First-principles data

| formula | space group | case | functional | calculated lowest direct band-gap energy E_dir [eV] | measured |
|---|---|---|---|---|---|
| LiAsF6 | R-3 | +3.38% shear strain between [11-20] and [1-100] | hybrid DFT (HSE06) | 7.552 | - |
| Cd2ZnS3 | C2 | -1% (001) biaxial strain | HSE06@PBE | 2.369 | - |
| ScGaZnO4 | R3m | - | DFT-PBE | 2.554 | - |
| ZrGeO4 | P-4m2 | - | GW (G₀W₀@PBEsol) | 2.265 | - |
| LuYAl2O6 | I-42m | - | HSE06@PBE | 5.671 | - |
| ordered Mg0.5Zn0.5O | P3m1 | +1% (0001) biaxial strain | PBE0@PBE | 4.188 | Mg0.5Zn0.5O (alloy, P63mc): band gap 4.5 eV (film) |
| zinc-blende SiGe | F-43m | - | hybrid DFT (HSE06) | 2.045 | - |
| ordered W0.25Mo0.75O3 | - | free-standing 2D crystal, under an in-plane biaxial strain of +1% | HSE06@PBE | 4.269 | - |
| zincblende CdSe | F-43m | under uniaxial strain of +3% in the [001] direction | GW (G₀W₀@LDA) | 0.955 | unstrained CdSe (zincblende, F-43m): band gap 1.7 eV (300 K) |
| ordered In0.2Al0.8Sb | R3m | at 2 GPa | r²SCAN+rVV10 | 1.262 | - |
| AgAlS2 | P3m1 | - | PBE+D3(BJ) | 1.855 | AgAlS2 (I-42d): band gap 3.13 eV (single crystal, room-temperature gap) |
| Mg3SSe2 | I-4m2 | - | DFT (r2SCAN) | 3.465 | - |
| TlGaSTe | Pm | - | PBE+D4 | 0.429 | - |
| MgSiN2 | P3m1 | - | GW (G₀W₀@PBE) | 3.009 | MgSiN2 (Pna21): smallest direct gap 6.35 eV (film, optical transmittance) |
| LuInGa2O6 | R3 | with the lattice vectors of ScInGa2O6 | DFT (r2SCAN) | 2.990 | - |
| thortveitite-type Lu2Si2O7 | - | under uniaxial strain of -2.4% in the [100] direction | PBE0@PBE | 7.518 | unstrained Lu2Si2O7 (C2/m): optical gap 7.15 eV (10 K, exciton peak in synchrotron VUV luminescence excitation) |